1. Mg4AgAu3Sb4 (P-43m): GGA-PBEsol bulk modulus K 76 GPa
2. C1 Ge3 Si4 (P-43m): PET-OMAD-S (machine-learned potential) mean atomic volume 18 Å^3/atom
3. Al1 Au2 Cu1 (I-4m2): AM05 (remark: doubtful) average Fermi velocity 9.576 10⁵ m/s
4. Mo2 Ru1 W1 (Fm-3m): PET-OMAD-S (machine-learned potential) Voigt–Reuss–Hill shear modulus 80.59 GPa, polycrystalline Young's modulus (Hill) 220.5 GPa, stiffness matrix element C11 346.7 GPa, stiffness matrix element C12 245.3 GPa, stiffness matrix element C44 109.9 GPa, isotropic Poisson ratio (VRH) 0.368
5. orthorhombic silicon disulfide, +2.4% biaxial strain in the (100) plane: HSE06@PBE calculated E$_{g}$^dir 4.230 eV
6. wurtzite HgTe (P63mc), on the lattice of CdTe: GGA-PBEsol bulk modulus K 44 GPa; vs experiment: unstrained HgTe (F-43m): bulk modulus = 45.5 GPa
7. fluorite-type cobalt disilicide: r2SCAN meta-GGA mean atomic volume 13 Å^3/atom; vs experiment: volume = 12.87 Å³/atom (diffraction)
8. sederholmite (nickel selenide): HSEsol calculated bandgap energy 0.0 eV
9. ordered Sc$_{0.5}$In$_{0.5}$N (R3m), at 5 GPa: vdW-DF-cx m$_{h}$* (harmonic average over directions) 0.924 m_0
10. TiHfCN (P4/mmm): WC DOS within ~0.2 eV of E$_{F}$ 0.285 states/eV per atom, average Fermi velocity 6.860 10⁵ m/s
11. C15 CaPt$_{2}$: r2SCAN meta-GGA E$_{form}$ -1.0 eV per atom
12. cubic perovskite cesium calcium fluoride: GGA-PBEsol mean atomic volume 18 Å^3/atom
13. LiIrIn2 (Fm-3m): DFT-LDA mean atomic volume 16 Å^3/atom; vs experiment: volume = 16.88 Å³/atom (diffraction)
14. C2 Si1 Zr1 (P3m1), +2.4% uniaxial strain along [11-20]: rSCAN m$_{h}$* (harmonic average over directions) 0.324 m_0
15. Cu1 Li2 Pb1 (F-43m): GGA-PBEsol mean atomic volume 16 Å^3/atom
16. Al1 As3 B2 (I-4m2): r2SCAN meta-GGA calculated E$_{g}$^dir 0.945 eV
17. NaCl-type lithium iodide: GGA-PBEsol bulk modulus K 23 GPa; vs experiment: bulk modulus = 16.8 GPa (isothermal, static compression)
18. GaAlP2 (P3m1), +1% uniaxial strain along [0001]: GGA-PBEsol lattice constant a 3.840 Å, c-axis length 6.396 Å, volumetric mass density 3.226 g cm⁻³, mean nearest-neighbour distance 2.362 Å, d$_{min}$(Ga–first shell) 2.363 Å, largest Ga–ligand distance in the first coordination shell 2.378 Å
19. galena (lead sulfide) (Fm-3m): GGA-PBEsol Voigt–Reuss–Hill shear modulus 32.99 GPa, polycrystalline Young's modulus (Hill) 83.63 GPa, stiffness matrix element C11 148.5 GPa, stiffness matrix element C12 15.68 GPa, stiffness matrix element C44 19.81 GPa, ω$_{max}$(Γ) of the simulation cell 113.7 cm-1; vs experiment: shear modulus = 34.3 GPa (isotropic-solid value), Young's modulus = 83.3 GPa (galena, isotropic mean value for mineral), C11 = 127 GPa (rock salt, 300 K), C12 = 29.8 GPa (300 K), C44 = 25 GPa (galena, single crystal, 298 K)
20. C2 K2 Pd1 (P-3m1), +1.5% uniaxial strain along [0001]: GLLB-SC (remark: doubtful) m$_{h}$* (harmonic average over directions) 0.815 m_0
21. CaCd2P2 (P-3m1): PBEsol+D3(BJ) calculated bandgap energy 0.9 eV; vs experiment: band gap = 1.58 eV (powder, photoluminescence)
22. B1 Ga1 P2 (P-4m2): GW (G₀W₀@PBE) calculated bandgap energy 1.0 eV
23. ordered In$_{0.5}$Al$_{0.5}$P (P3m1): GGA-PBE electron effective mass m* 0.13 m_0
24. Ag2 Al1 Cu1 (I-4m2): GGA-PBE (remark: doubtful) average Fermi velocity 10.13 10⁵ m/s
25. zinc-blende CdTe (F-43m): GGA-PBE mean atomic volume 36 Å^3/atom; vs experiment: volume = 34.01 Å³/atom (diffraction)
26. Cu2 Ge1 Mg1 (Fm-3m): PET-OMat-S (machine-learned potential) (remark: doubtful: the cell is unstable against strain in DFT) stiffness matrix element C11 70.96 GPa, stiffness matrix element C12 91.19 GPa, stiffness matrix element C44 24.86 GPa
27. As1 K1 Sn1 (P6$_{3}$mc): GW (G₀W₀@PBE) calculated bandgap energy 0.7 eV; vs experiment: optical gap = 0.65 eV (from a Tauc plot for an indirect gap, at an unstated temperature, by diffuse reflectance)
28. hcp rhenium, at 7.5 GPa: EAM (force field) mean atomic volume 14 Å^3/atom; vs experiment: Re (P63/mmc) at ambient pressure: volume = 14.71 Å³/atom (diffraction)
29. alpha-germanium telluride (R3m), at 1.5 GPa: GGA-PBEsol bulk modulus K 53 GPa; vs experiment: GeTe (R3m) at ambient pressure: bulk modulus = 49.9 GPa
30. wurtzite AlN (P63mc): GGA-PBEsol lowest zone-center optical phonon frequency (negative if imaginary) 235.5 cm-1, orientation-averaged phonon thermal conductivity at 300 K 310.4 W/m-K, lattice thermal conductivity perpendicular to the c axis at 300 K 323.7 W/m-K, lattice contribution to the c-axis thermal conductivity at 300 K 283.9 W/m-K, orientation-averaged phonon thermal conductivity at 300 K for isotopically pure material 310.8 W/m-K; vs experiment: thermal conductivity = 180 W/(m K) (ceramic, sintered), thermal conductivity = 260 W/(m K) (substrate ceramic), thermal conductivity = 285 W/(m K) (hexagonal)
31. zinc blende aluminum phosphide (F-43m), +1% biaxial strain in the (001) plane: PBE+D3 mean atomic volume 21 Å^3/atom
32. L21 HfPd$_{2}$Al, at 4 GPa: DFT-LDA lowest zone-center optical phonon frequency (negative if imaginary) 89.25 cm-1